Computed values

Formula & Symmetry & System & Theory & Remark & Result & experimental value \\
\hline
KBC & P63/mmc & - & HSE06 & - & calculated direct gap Eg,dir 1.664 eV & - \\
CdY2SiO6 & R-3 & on the lattice of CdLa2SiO6 & r2SCAN & without LO-TO splitting & highest phonon wavenumber at q = 0 (without LO–TO splitting) 687 1/cm & - \\
HfPtSSe₃ & Pm & - & optB88-vdW & - & calculated direct gap Eg,dir 0.584 eV & - \\
Y₄SnN₂S & P-6m2 & - & PET-MAD-S 1.6 (machine-learned potential) & - & lowest Γ-point phonon frequency excluding acoustic modes (imaginary reported as negative) 58.29 1/cm & - \\
FrRbK2OI2 & I4mm & - & N12 & - & volume 40.6 Å^3/atom & - \\
CoPtAl₂ & Pmc2₁ & using the CoCuAl₂ cell parameters & r2SCAN & - & total magnetic moment per atom 0.29 μ_B/atom & - \\
LaInGe & C2/m & - & r2SCAN & - & ρ 6.997 g/cm³; mean nearest-neighbour distance 2.930 Å; unit-cell parameter a 11.77 Å; lattice parameter b 4.391 Å; c-axis length 7.469 Å; cell angle beta (conventional cell) 126.6 ° & - \\
MgCd₂Hg₂Se₅ & I-4m2 & - & r2SCAN & - & volume 28.6 Å^3/atom & - \\
kesterite copper zinc germanium sulfide & - & under biaxial strain of -1.5% in the (110) plane & PBEsol & without LO-TO splitting & highest phonon wavenumber at q = 0 (without LO–TO splitting) 373 1/cm & - \\
Cs₂VMnF₆ & Fm-3m & using the Rb₂VMnF₆ cell parameters & HSE06 & - & mean nearest-neighbour distance 2.279 Å; mean Cs-site bond distance (CN = 12) 2.990 Å & - \\
Zr2SnN & R3m & - & PET-OMat-S (machine-learned potential) & - & incompressibility 138 GPa & - \\
LiZrNO & P-6m2 & - & WC & - & directional harmonic mean hole mass ⟨1/mh*⟩⁻¹ 1.253 mₑ & - \\
AgAlTe₂ (silver aluminum telluride) & P3m1 & - & AM05 & - & VRH shear modulus G 17.45 GPa; Hill-averaged Young's modulus 47.37 GPa; elastic constant C11 75.89 GPa; elastic constant C12 40.09 GPa; elastic constant C13 38.89 GPa; elastic constant C33 120.5 GPa & - \\
AuIn₂ & P4/mmm & - & r2SCAN & - & E_f -0.18 eV atom⁻¹ & AuIn2 (Fm-3m): formation enthalpy -18 kcal/mol, or -0.26 eV/atom (298.15 K) \\
beta-sodium disulfide & - & - & SOGGA11-X & - & volume 22.5 Å^3/atom & NaS (R-3m): volume 26.23 Å³/atom (diffraction) \\
hcp aluminum & - & - & r2SCAN-L & - & mean density of states in a window of roughly ±0.2 eV centred on EF 0.406 states/eV per atom; ⟨vF⟩ 14.54 10⁵ m/s & - \\
MgLu₂HfO₆ & R-3 & - & HSE06 & - & ρ 8.541 g/cm³; mean nearest-neighbour distance 2.108 Å; unit-cell parameter a 5.554 Å; c-axis length 14.16 Å; mean Lu-site bond distance (CN = 3) 2.175 Å & - \\
PbGe₈Si₃ & P3m1 & at a pressure of 2 GPa & r2SCAN & without LO-TO splitting & highest phonon wavenumber at q = 0 (without LO–TO splitting) 401 1/cm & - \\
Ta3W2Co & P4/mmm & - & PBEsol & - & incompressibility 254 GPa & - \\
CuAl5 & Pmmm & - & EAM (force field) & - & lowest Γ-point phonon frequency excluding acoustic modes (imaginary reported as negative) 81.00 1/cm & - \\
NaCuInGaTe4 & I-4 & - & r2SCAN & - & calculated direct gap Eg,dir 0.745 eV & - \\
Na2YBiTe4 & P2/m & +1% biaxial strain in the (100) plane & r2SCAN & - & εs 25.8 & - \\
alpha-VIr & Cmmm & uniaxial strain ε = +2.4% along [010] & PBEsol & - & mean density of states in a window of roughly ±0.2 eV centred on EF 0.722 states/eV per atom; ⟨vF⟩ 2.596 10⁵ m/s; E(ε) − E(0) 6.092 meV per atom; uniaxial tensile stress (negative in compression) 6.047 GPa & - \\
Mg₂Hg₅S₇ & R3m & +3% shear, axes [0001] and [1-100] & PBEsol & - & E(ε) − E(0) 0.973 meV per atom; τ_shear 0.427 GPa & - \\